## Al1 N1 (No. 225), -1.5% biaxial strain in the (110) plane
RPBE results
theoretical minimum vertical band gap: 5.898 eV
observed: Al1 N1 (F-43m): smallest direct gap = 5.93 eV (film, spectroscopic ellipsometry)